GePbCSn (R3m) / r²SCAN / atomic volume: 23 Å3/atom
δ1-molybdenum mononitride, (0001) plane strained biaxially by +3% / PET-OMat-S (machine-learned potential) / atomic volume: 11 Å3/atom [experiment: unstrained MoN (P63mc): volume = 10.01 Å³/atom (diffraction)]
Ca2ScVO6 (calcium scandium vanadium oxide) (I4/m), (001) plane strained biaxially by +2% / PBE / atomic volume: 12 Å3/atom
Sn3GeO8 (C2/m), -1.5% uniaxial strain along [100] / PBE / atomic volume: 12 Å3/atom
CuAu-type MgIn / PET-OMat-S (machine-learned potential) (remark: doubtful: it relaxed to a cell whose proportions differ from the given one's by over 8%) / atomic volume: 23 Å3/atom [experiment: volume = 23.03 Å³/atom (diffraction)]
BaPbZr2O6 (barium lead zirconium oxide) (P4/mmm) / LAK / atomic volume: 15 Å3/atom
fcc gold, uniaxial strain ∥ [001]: +1.6% / EAM (force field) / atomic volume: 17 Å3/atom [experiment: unstrained Au (Fm-3m): volume = 16.88 Å³/atom (293 K, diffraction)]
4H-silicon carbide (P6_3mc) / r2SCAN+D3(BJ) / atomic volume: 10 Å3/atom [experiment: SiC (R3m): volume = 10.33 Å³/atom (diffraction)]
Hf3TiO8 (P2/m) / r²SCAN / atomic volume: 12 Å3/atom
beta-Sn3N4 (P63/m) / PBEsol+D3 / atomic volume: 17 Å3/atom
Hf2ZrTiO8 (Pm), -2.4% uniaxial strain along [001] / PBEsol / atomic volume: 11 Å3/atom
SrCaZrTiO6 (Pmm2) / PBEsol / atomic volume: 13 Å3/atom
Ga3Sb2As (I-4m2) / revPBE / atomic volume: 29 Å3/atom
trigonal selenium (P3_221), (0001) plane strained biaxially by -1.6% / PBE+D3(BJ) / atomic volume: 24 Å3/atom [experiment: unstrained Se (P3221): volume = 27.10 Å³/atom (diffraction)]
ordered Sr0.5Ca0.5O (R-3m), uniaxial strain ∥ [0001]: +2.4% / r²SCAN / atomic volume: 16 Å3/atom
intermetallic CaCdSn2 (P4/mmm), (001) plane strained biaxially by +2.4% / revTPSS / atomic volume: 26 Å3/atom